First-principles data

We ran WC on orthorhombic CdPbAs2 (Ama2) and found that its calculated VBM–CBM gap is 0.0 eV.
We ran optB88-vdW on rhombohedral ScYAsSb (R3m) and found that its volume per atom is 25 Å³ per atom.
We ran r²SCAN+rVV10 on monoclinic LiCdI3 (C2/m) and found that its harmonic mean of the directional hole effective masses is 0.816 mₑ.
We ran r²SCAN+rVV10 on triclinic C12H4I4O2S4 (P-1) ((100)-plane biaxial strain: -0.5%) and found that its lattice constant a is 6.885 Å, its lattice parameter b is 7.388 Å, its unit-cell edge length c is 9.695 Å, its mass density is 3.168 g/cm3, its average nearest-neighbor distance is 1.426 Å and its minimum first-shell distance around O is 1.239 Å. Experiment gives C12H4I4O2S4 (P-1) a = 7.1, b = 7.729, c = 9.751 Å (single crystal, 300 K, synchrotron single-crystal X-ray diffraction, on the paper's own axes).